Calculated properties

Ti5PtZn2 [C2/m], In substituting for Zn, 1 in 8 by DFT (r2SCAN) => substitution energy 0.09 eV
GaAl₂B₂P₂N₃ [Cm] by PET-MAD-S 1.6 (machine-learned potential) (remark: doubtful: the cell and its end members may not have kept one structure) => energy of mixing from GaAl2B2N5 and GaAl2B2P5 in the Imm2 structure 316.6 meV/atom
intermetallic AgZnIn [P3m1], In_Zn⁰, 27 atoms/cell by DFT (r2SCAN) => mean outward shift of the defect site's first shell of neighbours 0.090 Å, largest shift of a host atom 0.229 Å
Fr₂RbSb (francium rubidium antimonide) [P6₃/mmc] by PET-MAD-S 1.6 (machine-learned potential) => energy of formation -0.46 eV per atom
CoAl₆Si₂ (cobalt aluminum silicide) [P31m], Al_Si⁰, 27-site supercell, all Δμ = 0 relative to the elemental phases by vdW-DF2 (remark: doubtful: it includes the strain energy of another functional's geometry) => defect formation energy 0.09 eV
K2PdS2 [Pbam] by DFT (r2SCAN) => volume 24.4 Å³ per atom
intermetallic Sr₂Pt₄Zn₃Al [P4̄m2] by WC => density of states within about 0.4 eV of the Fermi level 0.344 states/eV per atom
SrMgAu2Ge2 [P-3m1], (11-20) surface, 4.4 Å film by TM => density of states within about 0.2 eV of the Fermi level 0.385 states/eV per atom
intermetallic FeCo₄Ni₈ [C2/m] by hybrid DFT (HSE06) => net moment 1.30 μB per atom
β-silicon nitride, Ag_Si, substitution level 1/18 by GW (G0W0 from r²SCAN) => computed widest gap near the Fermi level 3.635 eV, computed gap between filled and empty levels 1.067 eV [experiment: undoped Si3N4 (amorphous): band gap 5.0 eV (approximate value)]
ZrSi2O6 [C2/c] by rigid-ion Morse (force field) => shear modulus (Hill average) 70.60 GPa, Young's modulus (Hill average) 178.8 GPa, Poisson's ratio (Hill average) 0.266, longitudinal speed of sound in a polycrystal 7.891 km/s, transverse speed of sound in a polycrystal 4.454 km/s, elastic Debye temperature 633.6 K
LaIr₂Si₂ (lanthanum iridium silicide) [Fmmm] by N12 => density of states within about 0.4 eV of the Fermi level 0.410 states/eV per atom
PdAu2Zn6 [C2/m], (001) surface, 7.8 Å film by DFT (LDA) (remark: doubtful: it includes the strain energy of another functional's geometry) => surface energy 1.46 J/m²
AlIn4NAs3Sb [Cm] by PET-OMAD-S (machine-learned potential) => volume 24.7 Å³ per atom
Pb6Cd2SeTe7 [Pm], neutral Cd-on-Pb antisite (site 6 of 6), 32-atom cell, from the pure elements by DFT (r2SCAN) => defect formation energy 0.24 eV
TlHClBr [Cm] by DFT (r2SCAN) => mean electron mass 0.63 electron masses
Y3CuSiSe7 [P63] by r²SCAN+rVV10 => computed widest gap near the Fermi level 1.803 eV, computed gap between filled and empty levels 1.803 eV
ordered Mg₃In₀.₇₅Ga₀.₂₅ [P4/mmm], Au_Mg (site 4 of 5), substitution level 1/48 by DFT (r2SCAN) => lattice constant a 4.388 Å, lattice constant c 17.88 Å, mean distance from the doped site to its 12 nearest neighbours 3.065 Å, change in volume per atom -0.775 %
BaPt4Si4, (100) film, about 13 Å thick (on the ordered crystal's own axes), with Ir for the outermost Pt by hybrid DFT (HSE06) (remark: doubtful) => density of states within about 0.2 eV of the Fermi level 0.252 states/eV per atom
intermetallic MnFeAl₁₂ [Amm2], Va_Al⁰ (next to 9 Al and 2 Mn), 28 atoms/cell by DFT (r2SCAN) (remark: doubtful: the cells may be in different spin or electronic states, so their differences needn't come from the stated change) => density of states within about 0.4 eV of the Fermi level 0.323 states/eV per atom
Sr₂Ca₂Bi₂S (strontium calcium bismuth sulfide) [I4/mmm], (100) face, d_slab = 10.3 Å by hybrid DFT (HSE06) => computed smallest direct gap 1.057 eV
Zr2Ir2NiCuAl2 [P-4m2] by revTPSS => density of states within about 0.4 eV of the Fermi level 0.639 states/eV per atom
ordered Rb₀.₅Li₀.₅Cl [P4/nmm] by r²SCAN+rVV10 => volume 25.3 Å³ per atom
La₂Au₄GaGe₃ (lanthanum gold gallium germanide) [P4̄m2], Si_Ga, substitution level 1/4 by hybrid DFT (HSE06) => density of states within about 0.4 eV of the Fermi level 0.296 states/eV per atom
intermetallic Mg₂ScSn₃(010) surface [Cmmm], d_slab = 14.3 Å by DFT (r2SCAN) => density of states within about 0.2 eV of the Fermi level 0.402 states/eV per atom
SrPdRuGe₂ (strontium palladium ruthenium germanide) [I4̄m2], (100) face, d_slab = 4.2 Å by DFT (PBEsol) => surface energy 1.40 J/m²
intermetallic PdAu₃In [Cmcm] by MACE-MPA-0 (machine-learned potential) => volume 18.1 Å³ per atom
ordered CaMg₀.₅Zn₀.₅Bi₂ [I4̄m2], Oᵢ⁰, 32-site supercell, all Δμ = 0 relative to the elemental phases by hybrid DFT (HSE06) (remark: doubtful: it includes the strain energy of another functional's geometry) => defect formation energy -2.59 eV
ordered RhZn₂Ge₀.₅Si₀.₅(112̄0) surface [P6̄m2], d_slab = 4.1 Å by r²SCAN+SOC (remark: doubtful: it includes the strain energy of another functional's geometry) => surface energy 1.39 J/m²
LaPtAlSi₂ (lanthanum platinum aluminum silicide) [I4mm], Va_La⁰, 45 atoms/cell by DFT (r2SCAN) => density of states within about 0.4 eV of the Fermi level 0.309 states/eV per atom
Tl₂ZrBr₆ (thallium zirconium bromide) [R3̄], 2D slab, 1L by mTASK => ionization potential 7.17 eV
scheelite-type lutetium orthovanadate [I4₁/a], Sn_V, substitution level 1/4 by vdW-DF2 => computed widest gap near the Fermi level 2.428 eV, computed gap between filled and empty levels 0.000 eV [experiment: undoped LuVO4 (I41/amd): band gap 3.87 eV (luminescence excitation spectra)]